DFT results

Calculations on HfNiSn half-Heusler (at 12 GPa) with PW91 yield a calculated electronic band gap of 0.4 eV. Experimentally, HfNiSn (half-Heusler, F-43m) has a band gap of 0.22 eV (approximate, undoped).
Calculations on MgZnO<sub>2</sub> (R3m) (under uniaxial strain of +2.25% in the [11-20] direction) with HSE06@PBE yield a calculated electronic band gap of 3.4 eV. Experiment gives Mg0.5Zn0.5O (alloy) a band gap of 4.5 eV (film, metastable solid solution).
With LDA, we obtain for NiSi<sub>3</sub>P<sub>4</sub> (I-42m) ((001) plane strained biaxially by -4.5%) a calculated electronic band gap of 0.0 eV.
With HSEsol, we obtain for BeTe (F-43m) a calculated electronic band gap of 2.5 eV. Experimentally, BeTe (F-43m) has a band gap of 2.8 eV (zinc blende, 300 K, indirect, optical reflection).
Calculations on LaOF (R-3m) (using the YOF cell parameters) with LDA yield a calculated electronic band gap of 4.3 eV.
With GW (G0W0 from PBEsol), we obtain for zinc-blende BP (under uniaxial strain of -2.4% in the [111] direction) a calculated electronic band gap of 1.6 eV. In experiments on unstrained BP (adamantine, F-43m), the band gap is 2.0 eV (300 K).
Calculations on zinc-blende AlAs (F-43m) with HSE06@PBE yield a calculated electronic band gap of 2.1 eV. In experiments on it, the band gap is 2.16 eV.
With GW (G0W0 from LDA), we obtain for rock-salt CaO (Fm-3m) a calculated electronic band gap of 6.2 eV. Experimentally, CaO (Fm-3m) has a band gap of 7.0 eV (NaCl type, approximate value).
With GW (G0W0 from PBE), we obtain for alpha-LiAlO2 (R-3m) (-4.5% uniaxial strain along [0001]) a calculated electronic band gap of 9.3 eV.
With GGA-PBEsol, we obtain for ZrRuCoSi<sub>2</sub> (I-4m2) a calculated electronic band gap of 0.0 eV.
Calculations on CsNa<sub>3</sub>I<sub>4</sub> (Pm-3m) with HSE yield a calculated electronic band gap of 4.0 eV.
With GW (G0W0 from PBE), we obtain for YAlN<sub>2</sub> (P3m1) a calculated electronic band gap of 2.7 eV.
With GW (G0W0 from PBE), we obtain for InAlP<sub>2</sub> (P-4m2) a calculated electronic band gap of 2.3 eV. In the lab, In0.5Al0.5P (zincblende random alloy, F-43m) shows a smallest direct gap of 2.6 eV (film, low-temperature optical absorption).
With r²SCAN, we obtain for Be<sub>2</sub>SeS (P-4m2) (m/n superlattice, m = 2, n = 2) a calculated electronic band gap of 3.1 eV.
With optB88-vdW, we obtain for La4P3Te (Pm-3m) a calculated electronic band gap of 0.0 eV.
Calculations on diamond cubic Si (Fd-3m) with HSE yield a calculated electronic band gap of 1.2 eV. Experimentally, it has a band gap of 1.12 eV (cubic, 298 K).
With GW (G0W0 from PBE), we obtain for CuAu-I GaAlAs<sub>2</sub> (-3.6% strain along the [001] axis, no transverse cell relaxation) a calculated electronic band gap of 1.7 eV.
With HSE, we obtain for rhombohedral BaTiO<sub>3</sub> a calculated electronic band gap of 3.6 eV. Experiment gives BaTiO3 (tetragonal, P4mm) a band gap of 3.3 eV.
With GW (G0W0 from PBE), we obtain for zinc-blende SiGe (F-43m) (at 1 GPa) a calculated electronic band gap of 1.0 eV. In the lab, Si0.5Ge0.5 (alloy, amorphous) shows an optical gap of 1.45 eV (film, hydrogenated a-Si,Ge:H, about 50 at.% Ge, glow discharge, Tauc plot).
Calculations on zinc-blende GaAs (F-43m) (under uniaxial strain of -0.5% in the [110] direction) with PBE0@PBE yield a calculated electronic band gap of 1.9 eV. In the lab, unstrained GaAs (zincblende, F-43m) shows a band gap of 1.43 eV.
Calculations on HfWAlC (P-6m2) with optB86b-vdW yield a calculated electronic band gap of 0.0 eV.
Calculations on cubic Na<sub>2</sub>S ((001) in-plane biaxial strain of +2%, no out-of-plane cell relaxation) with GLLB-SC yield a calculated electronic band gap of 5.5 eV.
With r²SCAN+D3(BJ), we obtain for berndtite (SnS<sub>2</sub>) (P-3m1) ((0001) plane strained biaxially by +0.5%) a calculated electronic band gap of 1.7 eV. In experiments on SnS2 (P-3m1), the band gap is 2.1 eV (n-type).
Calculations on MgO (Fm-3m) (under uniaxial strain of -0.8% in the [001] direction) with HSE06@PBE yield a calculated electronic band gap of 6.6 eV. When unstrained MgO (rock-salt, Fm-3m) is measured, the band gap is 7.8 eV (approximate).